Computed values

Crystal & Space group & Case & Functional & Remark & Result & expt. \\
\hline
MgHgZn2Se4 & Cm & - & HSE06 & - & theoretical largest energy gap near the Fermi level 1.701 eV; theoretical E_LUMO − E_HOMO 1.701 eV & - \\
CaBiO2I & Cmcm & F substituting for O, 1 in 12 & HSE06 & - & theoretical largest energy gap near the Fermi level 3.016 eV; theoretical E_LUMO − E_HOMO 0.000 eV & - \\
Te4O9 & R-3 & substitutional Mn on the Te site (4-fold site), 1 in 8 & HSE06 & - & theoretical largest energy gap near the Fermi level 2.922 eV; theoretical E_LUMO − E_HOMO 2.922 eV; net magnetic moment of the simulation cell (spin only) 3 Bohr magnetons; maximum spin magnetic moment on a single atom 2.937 Bohr magnetons & - \\
BaCaZnS3 & Cmcm & - & HISS & - & theoretical largest energy gap near the Fermi level 3.628 eV; theoretical E_LUMO − E_HOMO 3.628 eV & - \\
CoPtF6 & R-3 & substitutional Ga on the Co site, 1 in 4 & HSE06 & doubtful: the moment doesn't fit the electron count, so bands are partly filled on this k-mesh & theoretical largest energy gap near the Fermi level 1.781 eV; theoretical E_LUMO − E_HOMO 0.000 eV; net magnetic moment of the simulation cell (spin only) 9 Bohr magnetons; maximum spin magnetic moment on a single atom 2.772 Bohr magnetons & - \\
ordered Mg0.125Zn0.875O & C2/m & neutral O interstitial, 48-atom cell & HISS & - & theoretical largest energy gap near the Fermi level 4.277 eV; theoretical E_LUMO − E_HOMO 4.277 eV & - \\
Cd3O2S & Cc & - & evGW0@r²SCAN & doubtful: the k-mesh, or the interpolation on it, may be too coarse & theoretical largest energy gap near the Fermi level 0.317 eV; theoretical E_LUMO − E_HOMO 0.317 eV & - \\
elpasolite Cs2NaUCl6 & - & - & M08-HX & - & theoretical largest energy gap near the Fermi level 4.504 eV; theoretical E_LUMO − E_HOMO 4.504 eV; maximum spin magnetic moment on a single atom 2.928 Bohr magnetons & - \\
InAl6P4As3 & R3m & neutral missing P atom (site 1 of 4), 42-atom cell & HSE06 & - & theoretical largest energy gap near the Fermi level 0.604 eV; theoretical E_LUMO − E_HOMO 0.000 eV & - \\
cinnabar-type mercury telluride & - & substitutional Na on the Hg site, 1 in 12 & HSE06 & - & theoretical largest energy gap near the Fermi level 0.960 eV; theoretical E_LUMO − E_HOMO 0.000 eV & undoped HgTe (F-43m): band gap = 0 eV (a semimetal, at an unstated temperature) \\
Pb5SnS6 & C2/m & neutral Sn interstitial, 36-atom cell & DD-RSH-CAM & - & theoretical largest energy gap near the Fermi level 0.357 eV; theoretical E_LUMO − E_HOMO 0.357 eV & - \\
WAlO4 & C2/m & substitutional Sc on the W site, 1 in 6 & HSE06 & doubtful & theoretical largest energy gap near the Fermi level 1.574 eV & - \\
GaAl4P2As3 & R3m & substitutional Cd on the Ga site, 1 in 4 & HSE06 & doubtful: differences from other cells or methods may come from unequal k-meshes, smearings or other settings & theoretical largest energy gap near the Fermi level 1.406 eV; net magnetic moment of the simulation cell (spin only) 0.000 Bohr magnetons; maximum spin magnetic moment on a single atom 0.000 Bohr magnetons & - \\
CaCr2Se4 & P2/m & substitutional S on the Se site (4-fold site), 1 in 16 & r²SCAN+rVV10 & - & theoretical largest energy gap near the Fermi level 0.720 eV; theoretical E_LUMO − E_HOMO 0.720 eV & - \\
Li3H3N2 & Pm & substitutional O on the N site (4-fold site), 1 in 8 & PBEsol & - & theoretical largest energy gap near the Fermi level 0.956 eV; theoretical E_LUMO − E_HOMO 0.000 eV & - \\
ordered GaTe0.375Se0.625 & - & 2D sheet & PBEsol & - & theoretical largest energy gap near the Fermi level 1.414 eV; theoretical E_LUMO − E_HOMO 1.414 eV & - \\